crystal & space group & system & theory & remark & result & expt. \\
\hline
MnAlGe (manganese aluminum germanide) & Pmmn, orthorhombic & spins up-down-up-down & DFT (LDA) & - & magnetic moment 0.0 Bohr magnetons per atom & MnAlGe (Cu2Sb type, P4/nmm): saturation moment per atom 0.567 μB (spontaneous moment) \\
A15 Zr3Sn & Pm-3n & - & DFT (PBEsol) & - & cell volume per atom 22 Å^3/atom & volume 22.31 Å³/atom (diffraction) \\
AgCrTe2 & Cm, monoclinic & - & rMS-RPBEl & not the ground state & maximum site-projected spin moment 3.147 μ_B & - \\
LiNCO & R3m, rhombohedral & - & optB88-vdW & - & cell volume per atom 11 Å^3/atom & - \\
C12H12Br2Cl2CuN2 & P-1 & +1.5% biaxial strain in the (001) plane & DFT (LDA) & - & computed bandgap energy 0.5 eV & - \\
corundum-type indium(III) sulfide & - & - & DFT (PBEsol) & - & cell volume per atom 22 Å^3/atom & volume 21.83 Å³/atom (diffraction) \\
C26H18Se2 & P-1, triclinic & at 2 GPa & DD-PBE0 & - & computed bandgap energy 3.2 eV & - \\
TaCoRuAl5 & Pmm2, orthorhombic & - & MACE-MPA-0 (machine-learned potential) & doubtful: it relaxed to a cell whose proportions differ from the given one's by over 8%; without LO-TO splitting & highest-frequency Γ mode without LO–TO splitting 370 cm-1 & - \\
Cr2P2O7 & P21/c & on the lattice of Co2P2O7 & DFT (PBEsol) & doubtful: the gap is so narrow that the bands may be crossed or inverted & computed bandgap energy 0.0 eV & - \\
Ti5Nb & Amm2, orthorhombic & -3% uniaxial strain along [001], other dimensions held & DFT (PBEsol) & - & computed bandgap energy 0.0 eV & - \\
NaBa2Sr2B3N6 & Fmmm, orthorhombic & - & hybrid DFT (HSE06) & - & average electron effective mass 0.39 m_0 & - \\
CaWMnP2 & I-4m2 & +1% uniaxial strain along [100] & DFT (PBEsol) & - & cell volume per atom 16 Å^3/atom & - \\